Computed values

Compound; Space group; Case; Theory; Remark; Result; expt.
titanium niobium carbide TiNbC2; I41/amd, #141; -; r²SCAN; -; atomic volume 11 Å³ per atom; -
Ca-Mg-Bi compound CaMg2Bi2; P-3m1, #164; under 4 GPa; PBEsol; -; bulk modulus B 54 GPa; CaMg2Bi2 (P-3m1) at ambient pressure: bulk modulus 36 GPa (resonant ultrasound spectroscopy)
Ni-Os-Al compound NiOs3Al4; Im-3m, #229; -; PET-OMAD-S (machine-learned potential); -; "GH 110.2 GPa; Young's modulus (Voigt–Reuss–Hill average) 282.7 GPa; highest Γ-point phonon frequency of the simulation cell 376.9 cm⁻¹; ΔE_mix vs. Pm-3m OsAl and Pm-3m NiAl -24.31 meV/atom; Poisson's ratio (Voigt–Reuss–Hill average) 0.283; polycrystalline P-wave velocity 5.575 km s⁻¹"; -
zinc selenide ZnSe; -; -0.8% (001) biaxial strain; PBEsol on HSE06 bands + SOC; -; "electron mobility (directional average, 300 K) 805.0 cm² V⁻¹ s⁻¹; electron mobility μn (avg. in strained plane, T = 300 K) 804.6 cm² V⁻¹ s⁻¹; μe at 300 K (⊥ strained plane) 805.9 cm² V⁻¹ s⁻¹; direction-averaged hole drift mobility at 300 K 83.53 cm² V⁻¹ s⁻¹; average hole drift mobility in the plane of strain at 300 K 89.22 cm² V⁻¹ s⁻¹; μh,⊥ (⊥ to strained plane, T = 300 K) 72.15 cm² V⁻¹ s⁻¹"; "unstrained ZnSe (F-43m): electron mobility 0.053 m²/(V s) (300 K); unstrained ZnSe (zincblende, F-43m): hole mobility 28 cm²/(V s) (300 K, intrinsic)"
B2 MgAu; Pm-3m; -; optB88-vdW; -; "density of states N(E) averaged over approximately EF ± 0.2 eV 0.270 states/eV per atom; mean carrier speed at the Fermi energy 13.42 10⁵ m/s"; -
yttrium gold germanide YAuGe; P63mc, #186; using the LuAuGe cell parameters; r²SCAN; doubtful; density of states N(E) averaged over approximately EF ± 0.2 eV 0.107 states/eV per atom; -
WC-type TaC; -; -; SCAN; -; computed energy gap 0.0 eV; -
wurtzite BP; P63mc, #186; -; LDA; -; atomic volume 11 Å³ per atom; BP (F-43m): volume 11.68 Å³/atom (diffraction)
sodium oxide Na2O; Fm-3m, #225; -; PBE; -; atomic volume 15 Å³ per atom; volume 14.25 Å³/atom (diffraction)
tin silicide SnSi3; P3m1, #156; using the GeSi3 cell parameters; r²SCAN; -; computed energy gap 0.0 eV; -
BaAl2Si2; I4/mmm; -; PBEsol; without LO-TO splitting; highest-frequency Γ mode without LO–TO splitting 346 cm⁻¹; -
scandium indium nitride ScInN2; P4/mmm, #123; -3% (001) biaxial strain; PET-OMat-S (machine-learned potential); doubtful; "orientation-averaged phonon thermal conductivity at 300 K 14.18 W/mK; in-plane (⊥ c) lattice thermal conductivity at 300 K 17.35 W/mK; κL,c(300 K) 7.838 W/mK; isotopically pure lattice thermal conductivity κ_pure at 300 K, averaged over x, y and z 14.20 W/mK"; -
rock-salt SrO; Fm-3m; at 3 GPa; GW (G0W0@PBE); -; computed min. direct gap 5.004 eV; SrO (NaCl structure, Fm-3m) at ambient pressure: smallest direct gap 5.79 eV (2 K, at X)
B2NP; P-4m2; -0.5% uniaxial strain along [001]; PBEsol; -; atomic volume 9 Å³ per atom; -
potassium niobium oxide KNbO2; P63/mmc, #194; -; PBEsol; -; "lowest optical-branch frequency at the BZ center (negative for an imaginary mode) 71.40 cm⁻¹; one-third of the trace of the high-frequency dielectric tensor 8.383; directionally averaged linear coefficient of thermal expansion (CTE) at 300 K 8.946 ×10⁻⁶ K⁻¹; α⊥c(300 K) 7.038 ×10⁻⁶ K⁻¹; linear thermal expansivity along c at 300 K 12.76 ×10⁻⁶ K⁻¹; Grüneisen parameter at 300 K 1.550"; -
Nowotny–Juza LiCdAs; -; -; r²SCAN+rVV10; -; CBM effective mass 0.04 m0; -